{"compound": "ordered Sn0.125Si0.875C", "space_group": "No. 6", "method": "DFT (PBE)", "ε(0)": 11.0}
{"compound": "ordered Sn0.5Si0.5O2", "space_group": "No. 3", "system": "Cl_O (site 2 of 6), 4.17% Cl doping", "method": "DFT (PBEsol)", "computed widest DOS gap near the Fermi level EF [eV]": 1.836, "computed highest occupied to lowest unoccupied eigenvalue gap [eV]": 0.000}
{"compound": "GaS", "space_group": "No. 166", "system": "isolated sheet, 2L", "experiment": "GaS (3-layer polytype, R-3m): band gap 2.55 eV (film, room-temperature photoluminescence)", "method": "rev-vdW-DF2", "computed minimum direct band gap [eV]": 1.962}
{"compound": "L10 FePt(110) surface", "system": "thickness t = 5.7 Å", "method": "AM05", "work function Φ [eV]": 4.85}
{"compound": "orthorhombic CeBaO3(001) surface", "space_group": "No. 62", "system": "thickness t = 12.4 Å", "experiment": "bulk CeBaO3 (Pnma): band gap 4.1 eV (optical absorption)", "method": "HSE06 hybrid DFT", "computed minimum direct band gap [eV]": 4.050}
{"compound": "MoW2S6", "space_group": "No. 8", "system": "neutral W_S (site 2 of 6), 36 atoms per supercell, pure elements as reference", "method": "r²SCAN+rVV10", "remark": "doubtful: it includes the strain energy of another functional's geometry", "energy of formation [eV]": 6.28}
{"compound": "Fe6LiGe4(0001) surface", "space_group": "No. 166", "system": "thickness t = 6.4 Å", "method": "MACE-MPA-0 (machine-learned potential)", "surface energy per unit area [J m⁻²]": 1.44}
{"compound": "Fe3Al", "space_group": "Fm-3m", "system": "(110) surface, 6.0 Å film", "method": "MACE-MPA-0 (machine-learned potential)", "surface energy per unit area [J m⁻²]": 2.08}
{"compound": "Ti2CN", "space_group": "No. 166", "system": "neutral Vac_C, supercell of 28 atoms", "method": "WC", "density of states N(E) averaged over approximately EF ± 0.4 eV [states/eV per atom]": 0.325}
{"compound": "defect chalcopyrite In2CdSe4", "space_group": "No. 82", "experiment": "density 5.54 g/cm³ (β), a = 5.81 Å (β, 300 K)", "method": "DFT (PBE)", "crystal density [g/cm³]": 5.139, "mean nearest-neighbor separation [Å]": 2.646, "unit-cell parameter a [Å]": 6.004, "unit cell dimension c [Å]": 11.79, "average bond length from In to its 4 closest atoms [Å]": 2.639}
{"compound": "Cu3Ni", "space_group": "No. 12", "method": "EAM (force field)", "volume per atom [Å3/atom]": 11.7}
{"compound": "NiCoSi2(110) surface", "space_group": "No. 123", "system": "thickness t = 11.8 Å", "method": "r²SCAN+rVV10", "computed band gap Eg [eV]": 0.00}
{"compound": "Ag3V(111) surface", "space_group": "No. 221", "system": "thickness t = 9.5 Å", "method": "LDA (VWN)", "magnetic moment [μB per atom]": 0.85}
{"compound": "cubic PdSe2(010) surface", "system": "thickness t = 6.3 Å", "method": "DFT (PBE)", "surface energy per unit area [J m⁻²]": 0.18}
{"compound": "Hf3CN2", "space_group": "P-3m1", "system": "P substituting for C, 1 in 4", "method": "DFT (PBEsol)", "substitution energy E_sub [eV]": 1.77}
{"compound": "CdHgZn2Cl8", "system": "sheet", "method": "DFT (PBE)", "electron affinity χ [eV]": 4.87}
{"compound": "zincblende MgSe(110) surface", "system": "thickness t = 10.5 Å", "experiment": "bulk MgSe (zinc blende, F-43m): band gap 4.05 eV (300 K)", "method": "HSE06@PBE", "computed minimum direct band gap [eV]": 3.667}
{"compound": "NiAl", "system": "(001) film, about 10 Å thick (on the ordered crystal's own axes)", "method": "DFT-LDA", "work function Φ [eV]": 3.99}
{"compound": "Ca12N4AsP3", "space_group": "No. 6", "method": "PET-MAD-S 1.6 (machine-learned potential)", "volume per atom [Å3/atom]": 20.9}
{"compound": "theta-CuAl2", "space_group": "No. 140", "system": "Zn_Al, substitution level 1/16", "method": "DFT (PBE)", "substitution energy E_sub [eV]": 0.33}
{"compound": "GaAlO3", "space_group": "R3c", "system": "Ge substituting for Al, 1 in 8", "experiment": "GaAlO3 (alloy, R-3c): band gap 6.45 eV (film, XPS energy-loss onset)", "method": "DFT (PBE)", "computed widest DOS gap near the Fermi level EF [eV]": 3.316, "computed highest occupied to lowest unoccupied eigenvalue gap [eV]": 0.000}
{"compound": "ScKSTe(11-20) surface", "space_group": "No. 160", "system": "thickness t = 4.1 Å", "method": "PET-OMat-S (machine-learned potential)", "surface energy per unit area [J m⁻²]": 0.20}
{"compound": "MoHfN2(11-20) surface", "space_group": "No. 187", "system": "thickness t = 6.0 Å", "method": "BLYP", "density of states N(E) averaged over approximately EF ± 0.2 eV [states/eV per atom]": 0.929}
{"compound": "α-PbO2-type GeO2", "space_group": "Pbcn", "experiment": "GeO2 (rutile, P42/mnm): band gap 4.68 eV", "method": "PBEsol+D3(BJ)", "computed band gap Eg [eV]": 2.03}
{"compound": "alpha-Sn(110) surface", "system": "film thickness: 9.4 Å, termination: H", "method": "rVV10", "remark": "doubtful: it includes the strain energy of another functional's geometry", "surface formation energy with respect to the bulk and H2 molecules [J m⁻²]": 0.650}
{"compound": "cubic ZnS", "system": "I_S, substitution level 1/16", "method": "DFT (PBEsol)", "substitution energy E_sub [eV]": 2.47}
{"compound": "GeSb2Se4", "system": "neutral Se_Ge in a sheet, supercell of 28 atoms", "method": "optB88-vdW", "remark": "doubtful", "electron affinity χ [eV]": 4.67}
{"compound": "TaScB2(100) surface", "space_group": "No. 31", "system": "thickness t = 4.7 Å", "method": "DFT (PBEsol)", "mean nearest-neighbor separation [Å]": 2.050, "height difference between the highest and lowest nuclei in the film [Å]": 3.507, "minimum atomic pair distance r_min [Å]": 1.738}
{"compound": "WSeTe", "space_group": "No. 160", "method": "r²SCAN+D3(BJ)", "volume per atom [Å3/atom]": 22.9}
{"compound": "ordered Hf0.5Ti0.5O2(100) surface", "space_group": "No. 31", "system": "thickness t = 5.8 Å", "method": "DFT (PBE)", "valence band maximum below the vacuum level [eV]": 7.47}
{"compound": "WSeS", "space_group": "C2/m", "system": "sheet, 2 layers", "method": "DFT-LDA", "electron affinity χ [eV]": 4.07}
{"compound": "Si3CGe2", "space_group": "Imm2", "system": "(100) surface, 9.0 Å film", "method": "r2SCAN meta-GGA", "remark": "doubtful: it includes the strain energy of another functional's geometry", "surface energy per unit area [J m⁻²]": 1.15}